Computed values

crystal  space group  case  theory  remark  result  experiment
Be2SSe  I-42d  under 4 GPa pressure  HSE  -  calculated smallest valence-to-conduction band gap at the same k-point 3.619 eV  -
Mg2CdO3  P-3m1  under 2 GPa pressure  evGW0@PBEsol  -  calculated smallest valence-to-conduction band gap at the same k-point 4.115 eV  -
LiMgBi  P63mc  -  HSE  -  calculated smallest valence-to-conduction band gap at the same k-point 0.681 eV  LiMgBi (antifluorite type, F-43m): band gap = 0.4 eV
HfSn3S3Se5  P3m1  -  HSE06+D3(BJ)  -  calculated smallest valence-to-conduction band gap at the same k-point 1.490 eV; directionally averaged hole effective mass (harmonic mean) 0.570 m_e; Voigt–Reuss–Hill shear modulus 26.55 GPa; modulus of elasticity (Hill average) 65.74 GPa; elastic stiffness constant C11 132.7 GPa; elastic stiffness constant C12 32.74 GPa  -
Cs2PbCl2At2  I4/mmm  +1% [110] uniaxial strain  HSE  -  calculated smallest valence-to-conduction band gap at the same k-point 3.074 eV  -
Ga3P2As  I-4m2  -2% (001) biaxial strain  HSE  -  calculated smallest valence-to-conduction band gap at the same k-point 2.315 eV; E_strained − E_unstrained 8.147 meV/atom; average in-plane stress (tensile positive) -3.154 GPa  -
half-Heusler TiPtGe  -  -0.75% [110] uniaxial strain  GGA-PBEsol  -  calculated smallest valence-to-conduction band gap at the same k-point 1.773 eV  -
BaPdO3  P63/mmc  -  DD-r²SCANH  -  calculated smallest valence-to-conduction band gap at the same k-point 3.816 eV  -
BeCuAgGeS4  I-4  -  evGW0@PBEsol  -  calculated smallest valence-to-conduction band gap at the same k-point 1.609 eV  -
In3Ga3P4As2  P3m1  -  HSE  -  calculated smallest valence-to-conduction band gap at the same k-point 0.960 eV; directionally averaged hole effective mass (harmonic mean) 0.224 m_e  -
InGaAl2Sb4  I-4  -  CAM-B3LYP  -  calculated smallest valence-to-conduction band gap at the same k-point 3.402 eV  -
Na4CsI5  Immm  -  B3PW91  -  calculated smallest valence-to-conduction band gap at the same k-point 4.771 eV  -
Ag2HgGeSe3Te  Cm  under 4 GPa pressure  HSE  -  calculated smallest valence-to-conduction band gap at the same k-point 0.583 eV  -
CaGe3S4  Pm  (010) biaxial strain, ε∥ = +2.4%, ε⊥ = 0  GW (G0W0@r²SCAN)  -  calculated smallest valence-to-conduction band gap at the same k-point 1.240 eV  -
α-Zr2N2S  -  -2.4% [0001] uniaxial strain  mTASK  -  calculated smallest valence-to-conduction band gap at the same k-point 2.428 eV  -
wurtzite InAs  P63mc  +0.8% uniaxial strain along [0001]  SCAN0  -  calculated smallest valence-to-conduction band gap at the same k-point 1.262 eV  InAs (wurtzite, P63mc): band gap = 0.48 eV (nanostructure, 10 K, polarized photocurrent spectroscopy)
Na2SiN2  C2/m  in the Na2CN2 lattice  HISS+SOC  -  calculated smallest valence-to-conduction band gap at the same k-point 3.337 eV  -
CsAuCdTe2  Cmme  -  r²SCAN+D3(BJ)  -  calculated smallest valence-to-conduction band gap at the same k-point 2.296 eV  -
Hf3PtS3Se5  P3m1  -  r²SCAN+rVV10  -  calculated smallest valence-to-conduction band gap at the same k-point 1.220 eV  -
LiAlO2  I-42d  -  CAM-B3LYP  -  calculated smallest valence-to-conduction band gap at the same k-point 10.50 eV  -
Ba5Ta4O15  P-3m1  -  r²SCAN+SOC  -  calculated smallest valence-to-conduction band gap at the same k-point 3.525 eV  -
Mg2Al2Te4Se  P-3m1  -0.5% [1-100] uniaxial strain  HSE06+D3  -  calculated smallest valence-to-conduction band gap at the same k-point 1.738 eV; E_strained − E_unstrained 0.167 meV/atom; axial stress under uniaxial loading (tensile positive) -0.326 GPa  -
BaZnOS  P63mc  -  DFT-LDA  -  calculated smallest valence-to-conduction band gap at the same k-point 2.140 eV  -
TiPtS3Se  P3m1  (0001) biaxial strain, ε∥ = +1.6%, ε⊥ = 0  DFT-LDA  doubtful: the gap is so narrow that the bands may be crossed or inverted  calculated smallest valence-to-conduction band gap at the same k-point 0.117 eV  -